{"compound": "cubic Pb2K2S3", "space_group": "I2_13", "method": "r²SCAN", "cell volume per atom [Å^3/atom]": 32}
{"compound": "rhombohedral Bi2CdK4", "space_group": "R-3m", "method": "r2SCAN+rVV10", "cell volume per atom [Å^3/atom]": 46}
{"compound": "tetragonal Be3PtIr3Tc", "space_group": "P4mm", "method": "r²SCAN", "cell volume per atom [Å^3/atom]": 12}
{"compound": "zircon-type ScPO4", "space_group": "I41/amd", "method": "r2SCAN+D4", "cell volume per atom [Å^3/atom]": 10, "lab value": "volume = 10.43 Å³/atom (diffraction)"}
{"compound": "rhombohedral CaSiH", "space_group": "R-3m", "method": "r²SCAN", "cell volume per atom [Å^3/atom]": 18}
{"compound": "trigonal ZnAgYAsP", "space_group": "P3m1", "method": "r²SCAN", "cell volume per atom [Å^3/atom]": 20}
{"compound": "cubic Ru3La4", "space_group": "I-43d", "method": "r²SCAN", "cell volume per atom [Å^3/atom]": 25}
{"compound": "orthorhombic GaPdCa", "space_group": "Pnma", "method": "r²SCAN", "cell volume per atom [Å^3/atom]": 20}
{"compound": "trigonal SnGaCaH", "space_group": "P3m1", "method": "r2SCAN+rVV10", "cell volume per atom [Å^3/atom]": 20, "lab value": "volume = 20.68 Å³/atom (diffraction)"}
{"compound": "1T-germanium diiodide", "method": "vdW-DF-cx", "cell volume per atom [Å^3/atom]": 35, "lab value": "GeI2 (P-6m2): volume = 32.94 Å³/atom (diffraction)"}
{"compound": "huntite-type YSc3B4O12", "method": "r²SCAN", "cell volume per atom [Å^3/atom]": 11}
{"compound": "monoclinic Pt4LaBaGe4", "space_group": "Pm", "method": "r²SCAN", "cell volume per atom [Å^3/atom]": 20}
{"compound": "monoclinic lithium scandium bromide (Li3ScBr6)", "space_group": "C2/m", "method": "r²SCAN", "cell volume per atom [Å^3/atom]": 25}
{"compound": "tetragonal CuTlS", "space_group": "P4/nmm", "method": "r2SCAN+rVV10", "cell volume per atom [Å^3/atom]": 20}
{"compound": "tetragonal lithium bifluoride (LiHF2)", "space_group": "I-4m2", "method": "HSE", "cell volume per atom [Å^3/atom]": 11}
{"compound": "NaHgZn4", "space_group": "P-6m2", "method": "r²SCAN", "cell volume per atom [Å^3/atom]": 18}